DFT results

compound	space group	system	measured	method	remark	VBM depth below vacuum [eV]
InGaPSb	P3m1	(11-20) surface, 6.4 Å film	-	r²SCAN	-	5.10
MoWS4	-	neutral W vacancy in a sheet, 36-atom cell	-	GGA-PBE	-	5.59
Li2HfN2	No. 164	(10-11) surface, 5.0 Å film	-	PBE0@PBE	-	3.73
Sn3SiS8	-	V_S⁰ center (site 2 of 3) in a sheet, 24-atom cell	-	GGA-PBEsol	doubtful	5.76
chalcopyrite magnesium silicon nitride	-	(1 1 0) surface, 9.8 Å film	-	PBE+D3(BJ)	-	5.40
HZO (HfZrO4)	No. 11	(0 1 0) surface, 7.2 Å film	-	GGA-PBEsol	-	6.04
silica (SiO2)	No. 33	(0 1 0) surface, 7.0 Å film	SiO2 (amorphous): ionisation energy 9.4 eV	HSE06@PBE	-	9.37
CdSiN2	No. 160	(11-20) surface, 7.8 Å film	-	WC	-	5.03
GeAs	-	sheet	-	HSE	-	5.63
3R-WS2	R3m	sheet, 2 layers	WS2 (R3m): ionisation energy 5.74 eV (film, 1 layer)	r2SCAN+rVV10	doubtful	5.39
K2HgO2	No. 139	(1 0 0) surface, 3.9 Å film	-	GGA-PBEsol	-	2.80
1T-tin diselenide	No. 164	atomically thin sheet, 3 layers	-	LDA	-	6.03